DFT results

Within DFT-r2SCAN, Cu8ZnCoTa6O24 (R3) is found to have a largest atomic moment of 2.60 μB, a magnetisation of 0.00 T and a lead of parallel spins over the best other order of -1 meV per magnetic atom.
Li$_{2}$MgMn$_{3}$GeAs$_{2}$ (No. 129) was studied in DFT-r2SCAN, where its largest atomic moment equals 3.77 μB, its magnetisation equals 0.00 T, its size of the spin polarisation at Fermi level equals 0.00 % and its lead of parallel spins over the best other order equals -357 meV per magnetic atom.
Within DFT-r2SCAN, C15 YFe$_{2}$ is found to have a largest atomic moment of 2.58 μB, a magnetisation of 0.86 T, a size of the spin polarisation at Fermi level of 75 % and a lead of parallel spins over the best other order of 81 meV per magnetic atom. Measurements on it find an ordered moment of 1.77 μB (MgCu2 type, for Fe) and a saturation moment per atom of 1 μB (10 K, saturation magnetisation).
CrZrV2O6 (Ibca) was studied in DFT-r2SCAN, where its largest atomic moment equals 2.47 μB, its magnetisation equals 0.00 T and its lead of parallel spins over the best other order equals -5 meV per magnetic atom.
CaLaFeO4 (Cmc21) was studied in r2SCAN+U, where its largest atomic moment equals 3.87 μB, its magnetisation equals 0.00 T and its lead of parallel spins over the best other order equals -213 meV per magnetic atom.
Ti$_{4}$CAs$_{3}$ (No. 194) was studied in DFT-r2SCAN, where its largest atomic moment equals 0.44 μB, its magnetisation equals 0.15 T, its size of the spin polarisation at Fermi level equals 14 % and its lead of parallel spins over the best other order equals 6 meV per magnetic atom.
Within r2SCAN+U, CrF3O3RbV (#62) (remark: the magnetic order is undecided) is found to have a largest atomic moment of 2.37 μB, a magnetisation of 0.28 T and a lead of parallel spins over the best other order of 1 meV per magnetic atom.
Within DFT-r2SCAN, ordered Rb$_{1.5}$K$_{0.5}$LiFeF$_{6}$ (No. 129) is found to have a largest atomic moment of 4.03 μB, a magnetisation of 0.00 T and a lead of parallel spins over the best other order of -2 meV per magnetic atom.
Within r2SCAN+U, CuBe4O5 (P42/mmc) is found to have a largest atomic moment of 0.66 μB, a magnetisation of 0.00 T and a lead of parallel spins over the best other order of -3 meV per magnetic atom.
Heusler Co$_{2}$ZrSn was studied in DFT-r2SCAN, where its largest atomic moment equals 1.25 μB, its magnetisation equals 0.38 T, its size of the spin polarisation at Fermi level equals 100 % and its lead of parallel spins over the best other order equals 119 meV per magnetic atom. In experiments on Co2ZrSn (Fm-3m), the saturation moment per atom is 0.378 μB (at 4.2 or 5 K).
Within DFT-r2SCAN, the potassium tantalum molybdenum oxide K$_{8}$TaMo$_{7}$O$_{24}$ (No. 123) (remark: the magnetic order is undecided) is found to have a largest atomic moment of 0.06 μB, a magnetisation of 0.01 T, a size of the spin polarisation at Fermi level of 1 % and a lead of parallel spins over the best other order of 0.0 meV per magnetic atom.
Within r2SCAN+U, the strontium chromium fluoride SrCrF$_{5}$ (No. 15) is found to have a largest atomic moment of 2.37 μB, a magnetisation of 0.00 T and a lead of parallel spins over the best other order of -3 meV per magnetic atom.